Crystal  Space group  System  Theory  Result  experiment
RhPtZnSn  Pmmm  -  MS0  E_f -0.5 eV per atom  -
TaN  P-62m  at 8 GPa  HISS  average volume per atom 11 Å^3/atom  TaN (P-62m) at ambient pressure: volume 11.34 Å³/atom (diffraction)